formula	space group	case	theory	remark	result	lab value
Ba8Ag2AsP	C2/m	-	AM05	doubtful: it includes the strain energy of another functional's geometry	mixing enthalpy with respect to P2/m Ba₄AgP and P2/m Ba₄AgAs 0.226 meV per atom	-
hexagonal GaAu₂Sr(10-10)	P6₃/mmc	d_slab = 11.7 Å	DFT-PBEsol	-	surface formation energy 1.11 J/m^2	-
rhombohedral Pt₃Li₄Si	R32	bismuth at the silicon position, site fraction 1/4	MS0	-	density of electronic states g(E) within roughly 0.4 eV on either side of the Fermi level 0.261 states/eV per atom	-
monoclinic Pt₂ZrS₂Se₄	Cm	nanosheet, 4 ML	rVV10	doubtful	electron affinity χ 5.18 eV	-
BaSr3Zr4O12	Pm	neutral O vacancy (site 1 of 8), 40-atom cell, from the pure elements	DFT-HSE06	doubtful: it includes the strain energy of another functional's geometry	E_form 6.77 eV	-
BaCu2Al	P63/mmc	-	PET-OMat-S (machine-learned potential)	without LO-TO splitting	highest-frequency Γ mode without LO–TO splitting 296 cm-1	-
tetragonal NiHf₄Ge(1 0 0)	I422	d_slab = 6.5 Å	DFT-r2SCAN	-	surface formation energy 2.26 J/m^2	-
tetragonal ordered InAs₀.₅Sb₀.₅(1 1 0)	I-42d	d_slab = 11.2 Å	DFT-HSE06	-	calculated lowest direct band-gap energy E_dir 1.183 eV	InAs0.5Sb0.5 (alloy, zinc blende, F-43m): band gap = 0.11 eV (film, 5 K, magneto-infrared transmission)
Hf2ZrRu9C3	P-3m1	-	DFT-PBEsol	-	volume per atom 13.2 Å3/atom	-
trigonal Al₂CuCo₃(11-20)	P3m1	d_slab = 3.9 Å	DFT-PBEsol	-	E_vac − EF 4.27 eV	-
tetragonal Ni₃CoSc₄	P4/mmm	-	BEEF-vdW	doubtful: it includes the strain energy of another functional's geometry	formation energy per atom -0.47 eV atom⁻¹	-
CdGeN2	I-42d	(110) surface, 5.2 Å film	DFT-HSE06	-	average nearest-neighbor distance 1.874 Å; film thickness (nucleus to nucleus) 4.054 Å; closest atom–atom distance 1.746 Å	-